First-principles data

Compound  Symmetry  System  observed  Method  Remark  Result
Hf2TaIr  P4/mmm  (110) surface, 9.2 Å film  -  SCAN+rVV10  -  density of states within about 0.2 eV of the Fermi level 0.793 states/eV per atom
LaZnAsN  P63mc  (11-20) surface, 4.0 Å film  -  GAM  -  work function 3.91 eV
Tl$_{2}$ScLiF$_{6}$  Fm-3m  neutral vacant Tl site ($\mathrm{Va_{Tl}}$), 40-atom cell  -  r2SCAN  -  mean outward shift of the defect site's first shell of neighbours 0.062 Å; largest shift of a host atom 0.142 Å
NbLuO$_{4}$  C2/m  (001) face, 13.5 Å film  -  HSE06  -  theoretical band gap 4.78 eV
SnCo  -  (10-10)-cut slab, about 10 Å thick, with Pb for the outermost Sn  -  BEEF-vdW  doubtful  work function 4.26 eV
Cu$_{3}$YO$_{4}$  Pm-3n  -  -  PBEsol+DMFT  -  largest lasting moment of a d shell in the paramagnet 0.162 μB; largest instantaneous moment of a d shell 0.660 μB
CuV2O6  P-1  -  -  PBEsol+DMFT  -  largest lasting moment of a d shell in the paramagnet 0.773 μB; largest instantaneous moment of a d shell 1.451 μB
Sn$_{3}$Ge$_{7}$Si$_{6}$  Cm  neutral Ge-on-Si antisite defect ($\mathrm{Ge_{Si}}$) (site 6 of 6), 48-atom cell  -  B3LYP  -  theoretical widest gap near the Fermi level 0.440 eV; theoretical gap between filled and empty levels 0.440 eV
Sc$_{5}$Se$_{4}$S  I4/m  (110) face, 12.0 Å film  -  r2SCAN  -  surface energy 0.73 J/m2
Pd$_{3}$NaGe$_{2}$  Imma  Ag at the Pd position ($\mathrm{Ag_{Pd}}$) (site 2 of 2), 1 in 18  -  PBEsol  -  density of states within about 0.4 eV of the Fermi level 0.239 states/eV per atom
SnPbTe$_{2}$  Amm2  nanosheet, 2 layers  -  PBEsol  -  theoretical band gap 0.57 eV
wolframite-type MoNiO$_{4}$  -  Re at the Ni position ($\mathrm{Re_{Ni}}$), 1 in 4  -  r2SCAN+rVV10  not the ground state; doubtful: it includes the strain energy of another functional's geometry  substitution energy 1.10 eV
Ga$_{3}$FeMg$_{2}$  Cmcm  -  -  PBEsol  -  theoretical band gap 0.00 eV
SnBaO$_{3}$  R-3  neutral vacant O site ($\mathrm{Va_{O}}$), 40-atom cell, from the pure elements  -  HSE06  doubtful: it includes the strain energy of another functional's geometry  defect formation energy 4.05 eV
Tl$_{2}$SrO$_{2}$  R-3m  In at the Tl position ($\mathrm{In_{Tl}}$), 1 in 14  -  HSE06+D3(BJ)  -  substitution energy -0.15 eV
SrAu2SnSe3S  P1  -  -  r2SCANh  doubtful: it includes the strain energy of another functional's geometry  energy of mixing from SrAu2SnSe4 and SrAu2SnS4 in the I222 structure -1.716 meV/atom
HfSrO$_{3}$  Pnma  In at the Hf position ($\mathrm{In_{Hf}}$), 1 in 8  HfSrO3 (Pnma): band gap 6.1 eV (film, spectroscopic ellipsometry)  r2SCAN  -  theoretical widest gap near the Fermi level 4.714 eV; theoretical gap between filled and empty levels 0.000 eV
Ni$_{3}$Co$_{8}$Fe  P-31m  (10-10) face, 7.4 Å film  -  PET-OMat-S (machine-learned potential)  -  surface energy 2.52 J/m2
Al$_{2}$B$_{6}$N$_{5}$P$_{3}$  P3m1  S at the P position ($\mathrm{S_{P}}$) (site 1 of 3), 8.33% S  -  HSE06  -  theoretical widest gap near the Fermi level 0.827 eV; theoretical gap between filled and empty levels 0.000 eV
Rh$_{4}$Mo  I4/mmm  -  -  PBEsol  -  elastic constant C33 459.1 GPa; elastic constant C44 192.7 GPa; Poisson's ratio (Hill average) 0.273; longitudinal speed of sound in a polycrystal 6.377 km/s; transverse speed of sound in a polycrystal 3.565 km/s; elastic Debye temperature 492.1 K
δ-Pd2Al3  P-3m1  Zr substituting for Al (6-fold site), 11.1% Zr  -  PBEsol  -  density of states within about 0.4 eV of the Fermi level 0.329 states/eV per atom
Rh$_{4}$YSi$_{2}$  P4$_{2}$/mnm  -  -  optPBE-vdW  -  density of states within about 0.4 eV of the Fermi level 0.654 states/eV per atom
GaB$_{4}$As$_{2}$P$_{2}$Sb  P1  -  -  PET-OMAD-S (machine-learned potential)  -  shear modulus (Hill average) 87.82 GPa; Young's modulus (Hill average) 212.3 GPa; highest zone-centre vibration of the computed cell 720.5 cm⁻¹; energy of mixing from GaB4P4Sb and GaB4As4Sb in the I-4 structure 1.732 meV/atom; Poisson's ratio (Hill average) 0.209; Vickers hardness (empirical estimate) 13.26 GPa
InNi$_{5}$Te  P4/mmm  neutral H interstitial defect ($\mathrm{H_{i}}$), 28-atom cell  -  HSE12s  -  density of states within about 0.4 eV of the Fermi level 0.394 states/eV per atom
BiCdRbBr$_{5}$Cl  P1  -  -  PET-OMAD-S (machine-learned potential)  -  energy of formation -1.17 eV/atom
Ga$_{4}$In$_{4}$Mg  I4/mmm  -  -  PBEsol  -  lowest optical phonon at the zone centre (negative if imaginary) 16.88 cm⁻¹
Zn$_{3}$PtY$_{3}$Si$_{2}$  P-62m  (10-10) face, 5.9 Å film  -  PET-OMAD-S (machine-learned potential)  -  surface energy 1.51 J/m2
CuHf$_{4}$Si  P4/mcc  -  -  SCAN+rVV10  -  density of states within about 0.4 eV of the Fermi level 0.925 states/eV per atom
ZrBi$_{3}$Na$_{3}$S$_{8}$  R-3m  -  -  mBEEF  doubtful: it includes the strain energy of another functional's geometry  energy of formation -1.01 eV/atom
Ni$_{6}$Ge$_{2}$Si  P-62m  (10-10) face, 22.2 Å film  -  HSE12s  -  work function 4.86 eV
Ac$_{2}$SrS$_{2}$H$_{4}$  I4/mmm  (100) face, 6.2 Å film  -  vdW-DF-cx  doubtful: it includes the strain energy of another functional's geometry  surface energy 1.13 J/m2
PoSe$_{3}$  Im-3m  (001) face, 17.6 Å film  -  r2SCAN  doubtful: the k-mesh, or the interpolation on it, may be too coarse  mean distance to the nearest neighbour 2.866 Å; distance between the film's outermost nuclei 16.25 Å; shortest distance between two atoms 2.662 Å